DFT results

At the HSE06 hybrid DFT level, substitutional Cu on the Pt site in PtSi3Y2 [P6/mmm] (1 in 4) (remark: doubtful: it includes the strain energy of another functional's geometry) shows a substitution energy of 2.15 eV.
According to r²SCAN+D3(BJ), ordered MoSSe0.75Te0.25 [Cm] has a lattice parameter a of 26.59 Å, a lattice constant b of 3.265 Å and a length of lattice vector c of 5.650 Å.
At the GGA-PBEsol level, TaNb3Co8Ga4 [Pm-3m] shows an E_f of -0.37 eV atom⁻¹.
According to r²SCAN+SOC, Al2C4Ta5Ti [P-3m1] has a near-Fermi-level density of states (DOS, window half-width ≈ 0.4 eV) of 0.231 states/eV per atom.
Measurements on PuSb (Fm-3m) find an ordered moment of 0.63 μB (for Pu). According to PBEsol+SOC, PuSb [Fm-3m] has a near-Fermi-level density of states (DOS, window half-width ≈ 0.2 eV) of 3.487 states/eV per atom, a highest spin moment of any atom of 4.627 μ_B and a maximum absolute m_orb over all atomic sites of 3.003 μ_B.
According to HSE06 hybrid DFT, substitutional Sb on the Ge site (4-fold site) in BaGe3Ir [I4mm] (1 in 15) has a near-Fermi-level density of states (DOS, window half-width ≈ 0.4 eV) of 0.288 states/eV per atom.
At the mBEEF level, NiCoRuSi2 [Pmma] (remark: doubtful: it includes the strain energy of another functional's geometry) shows an E_f of -0.38 eV atom⁻¹.
At the r2SCAN meta-GGA level, Ta3V [Fm-3m] shows a lattice parameter a of 6.477 Å, a mass per unit volume of 14.51 g/cm³, an average nearest-neighbor distance of 2.805 Å and a shortest interatomic distance of 2.805 Å.
According to r2SCAN meta-GGA, CoCu2Ni [P3m1] has a near-Fermi-level density of states (DOS, window half-width ≈ 0.4 eV) of 0.631 states/eV per atom, a spin polarization P close to the Fermi level of -44.71 % and a highest spin moment of any atom of 1.901 μ_B.
At the SOGGA level, Co3Pd2CuSe8 [R3m] shows a near-Fermi-level density of states (DOS, window half-width ≈ 0.4 eV) of 0.505 states/eV per atom.
At the GFN1-xTB (tight binding) level, substitutional Pt on the Ti site in NiAs-type SeTi (1 in 18) shows a near-Fermi-level density of states (DOS, window half-width ≈ 0.4 eV) of 3.545 states/eV per atom.
According to GGA-PBEsol, a (0001)-oriented surface of As2Sr3 [P-3m1] (13.5 Å film) has a surface formation energy of 0.43 J m-2.
According to GGA-PBEsol, a (100) film of RuSi2Ti2 (about 9 Å thick (on the ordered crystal's own axes), with Ta for the outermost Ti) has a work function Φ of 4.45 eV.
According to r2SCAN meta-GGA, the (001) surface of CrAl8 [I4/mmm] (3.9 Å film) has a calculated band gap Eg of 0.00 eV.
According to GFN1-xTB (tight binding), NbS7SeW3 [P3m1] has a near-Fermi-level density of states (DOS, window half-width ≈ 0.4 eV) of 0.340 states/eV per atom.
At the HSE06 hybrid DFT level, substitutional Ca on the Pt site in Pt2Si [I4/mmm] (1 in 16) shows a near-Fermi-level density of states (DOS, window half-width ≈ 0.4 eV) of 0.328 states/eV per atom.
According to rev-vdW-DF2, a (110)-oriented surface of HMgN [Ama2] (7.0 Å film) (remark: doubtful: it includes the strain energy of another functional's geometry) has a surface formation energy of 1.23 J m-2.
At the MS-PBEl level, a (010)-oriented surface of Hg3S2Te [Cc] (19.4 Å film) (remark: doubtful: it includes the strain energy of another functional's geometry) shows a surface formation energy of 0.06 J m-2.
According to r²SCAN+rVV10, substitutional As on the Si site in Co4Mn3Si [I4/mmm] (1 in 4) has a near-Fermi-level density of states (DOS, window half-width ≈ 0.4 eV) of 0.534 states/eV per atom, a spin polarization P close to the Fermi level of 70.23 %, a net spin magnetization integrated over the cell of 53 μ_B and a highest spin moment of any atom of 3.239 μ_B.
According to HSE06 hybrid DFT, substitutional Li on the Mg site (4-fold site) in BMg3N3 [P4/mmm] (1 in 24) (remark: doubtful) has a calculated max. energy gap near EF of 1.010 eV, a net spin magnetization integrated over the cell of 0.000 μ_B and a highest spin moment of any atom of 0.000 μ_B.
Measurements on GdKS2 (R-3m) find a band gap of 3.76 eV (doped, band edge in photoluminescence excitation). According to HSE06 hybrid DFT, substitutional N on the S site in GdKS2 [R-3m] (12.5% N) has a calculated max. energy gap near EF of 2.527 eV, a calculated energy of the lowest unoccupied state relative to the highest occupied state of 0.000 eV, a net spin magnetization integrated over the cell of 27 μ_B and a highest spin moment of any atom of 6.863 μ_B.
At the GGA-PBEsol level, AgCd2Ce [Fm-3m] shows a volume of 22.1 Å^3/atom.
At the HSE06 hybrid DFT level, substitutional Sn on the In site (site 1 of 3) in In6Pd [P4/mmm] (1 in 24) shows a substitution energy of 0.27 eV.
At the GGA-PBEsol level, Pd2Sc2Sn [P4/mbm] shows a near-Fermi-level density of states (DOS, window half-width ≈ 0.2 eV) of 0.528 states/eV per atom, a G_Hill of 38.73 GPa, a polycrystalline Young's modulus (Hill) of 104.4 GPa, a second-order elastic constant C11 of 170.4 GPa, a second-order elastic constant C12 of 89.88 GPa and a second-order elastic constant C13 of 93.61 GPa.